First-principles data

Formula & Space group & Case & expt. & Functional & Remark & Result \\
\hline
Tl3AsS3 & R3m & shear strain of +6.75% between the [0001] and [11-20] directions & - & WC & - & calculated E_g (direct) 0.621 eV \\
rutile GeO2 & P4_2/mnm & +2% biaxial (001) strain at constant perpendicular cell length & - & GGA-PBE & - & lowest zone-centre optic mode frequency (negative when imaginary) 163.3 1/cm \\
BaPbPI & Pmm2 & - & - & GGA-PBE & - & cell volume per atom 49.1 Å³/atom \\
Ca6SnGeO2 & P4/mmm & - & - & GGA-PBEsol & - & formation energy -1.67 eV/atom \\
Cd5ZnTe6 & P3m1 & - & - & LDA & - & lattice parameter a 4.479 Å; c-axis lattice parameter 22.18 Å; ρ_calc 6.003 g cm⁻³; avg. NN distance r_NN 2.736 Å; distance from zinc to the closest atom in its first coordination shell 2.616 Å; distance from Zn to its farthest first-shell neighbor 2.692 Å \\
YLuTa2O8 & P2 & - & - & GGA-PBE & - & hole effective mass (harmonic mean over directions) 3.040 m_e \\
W2S3Se & P-6m2 & - & - & PBE+D3(BJ) & - & cell volume per atom 18.0 Å³/atom \\
Mo2Rh3 & P-3m1 & at a pressure of 20 GPa & - & GGA-PBE & - & near-Fermi-level density of states (DOS, window half-width ≈ 0.2 eV) 1.182 states/eV per atom \\
Zn4S3Se & P3m1 & - & - & LDA & - & cell volume per atom 19.5 Å³/atom \\
MoW3Te8 & Pm & uniaxially strained by -3.6% along [100] & - & PBE+D3(BJ) & doubtful: the cells may differ in a second way, such as a distortion that only some of them made, so their differences needn't come from the stated change & ⟨ε_⊥⟩ 1.542 % \\
Zn2NCl & P3m1 & +2% biaxial strain in the (0001) plane & - & SevenNet-0+D3(BJ) (machine-learned potential) & - & lowest zone-centre optic mode frequency (negative when imaginary) 60.16 1/cm \\
ScTiH4 & R-3m & - & - & GGA-PBEsol & - & calculated band gap 0.00 eV \\
HfWV2O8 & Cmmm & AFM stacking of FM (010) layers & - & LDA & doubtful: it includes the strain energy of another functional's geometry & relative energy vs. FM start 35.60 meV per V atom \\
Mg2PBr & P-6m2 & shear strain of +3% between the [1-100] and [11-20] directions & - & MACE-MPA-0+D3(BJ) (machine-learned potential) & - & elastic strain energy -0.051 meV/atom; shearing stress (τ) -0.030 GPa \\
Ge3Si & R3m & - & - & GW (G0W0@PBE) & - & calculated band gap 0.78 eV \\
YTaO4 & P-4m2 & at a pressure of 8 GPa & YTaO4 (P2/c) at ambient pressure: volume = 12.22 Å³/atom (diffraction) & GGA-PBEsol & - & cell volume per atom 10.8 Å³/atom \\
Cu2ZnSiO4 & P-3m1 & - & - & SevenNet-l3i5 (machine-learned potential) & without LO-TO splitting & maximum zone-center phonon frequency (no LO-TO splitting) 743 1/cm \\
Ag & Fm-3m & - & shear modulus = 27 GPa (approximate), Young's modulus = 82.7 GPa (fcc), C11 = 122 GPa (cubic, single crystal, 298 K, adiabatic), C12 = 93 GPa (single crystal, 300 K), C44 = 46 GPa (single crystal, 300 K), Poisson's ratio = 0.367 (293 K, isotropic aggregate) & CHGNet 0.3.0 (machine-learned potential) & - & VRH shear modulus G 16.84 GPa; Young's modulus (Voigt–Reuss–Hill average) 46.96 GPa; second-order elastic constant C11 87.57 GPa; second-order elastic constant C12 66.98 GPa; second-order elastic constant C44 23.43 GPa; ν_H 0.394 \\
CrNbF6 & I4/mmm & +4.5% biaxial (001) strain at constant perpendicular cell length & - & GGA-PBE & - & net magnetic moment μ 0.39 μB per atom \\
In2GaAlO6 & R3 & +1% uniaxial strain along [0001] & - & GW (G0W0@PBEsol) & - & calculated E_g (direct) 3.812 eV \\
InGa2P3 & R3 & at 3 GPa & - & GGA-PBE & - & lattice parameter a 6.814 Å; c-axis lattice parameter 19.47 Å; ρ_calc 4.418 g cm⁻³; avg. NN distance r_NN 2.382 Å; distance from gallium to the closest atom in its first coordination shell 2.330 Å; distance from Ga to its farthest first-shell neighbor 2.407 Å \\
TiB & Pnma & -1.6% biaxial strain parallel to (001) & unstrained TiB (Pnma): band gap = 0 eV (a metal, no gap) & optB88-vdW & - & calculated band gap 0.00 eV \\
ZrSnS2Se2 & P2/m & -1.5% biaxial strain in the (100) plane & - & PBE+D3(BJ) & - & lattice parameter a 5.985 Å; cell parameter along the b axis 3.641 Å; c-axis lattice parameter 6.385 Å; ρ_calc 5.157 g cm⁻³; avg. NN distance r_NN 2.607 Å; distance from selenium to the closest atom in its first coordination shell 2.677 Å \\
BaMgBi2Sb2 & Cm & - & - & PET-OMAD-S (machine-learned potential) & - & bulk modulus 34 GPa \\
TiTaCo6 & P4/mmm & +3.6% uniaxial strain along [100], other dimensions held & - & SevenNet-l3i5 (machine-learned potential) & - & elastic strain energy 10.77 meV/atom; uniaxial stress (tension positive) 7.856 GPa \\
WMo3S6Se2 & Pm & - & - & LDA & - & hole effective mass (harmonic mean over directions) 0.738 m_e \\
vacancy-ordered double perovskite Cs2SnBr6 & Fm-3m & - & - & PET-OMat-S (machine-learned potential) & - & cell volume per atom 39.8 Å³/atom \\
α-ZnP2 & P43212 & - & formation enthalpy = -101.7 kJ/mol (tetragonal, 298 K) & PBEsol+D3 & doubtful: it includes the strain energy of another functional's geometry & formation energy -0.25 eV/atom \\
MgZnO2 & Cm & - & - & r²SCAN & - & cell volume per atom 11.8 Å³/atom \\
NaLi7O4 & Cm & - & - & GGA-PBEsol & - & formation energy -1.74 eV/atom \\
Al4C2Sn & R3m & at a pressure of 2 GPa & - & PBE+D3(BJ) & - & near-Fermi-level density of states (DOS, window half-width ≈ 0.2 eV) 0.223 states/eV per atom \\
Sb2GaP2As & P3m1 & - & - & PBE+D3(BJ) & - & calculated band gap 0.00 eV \\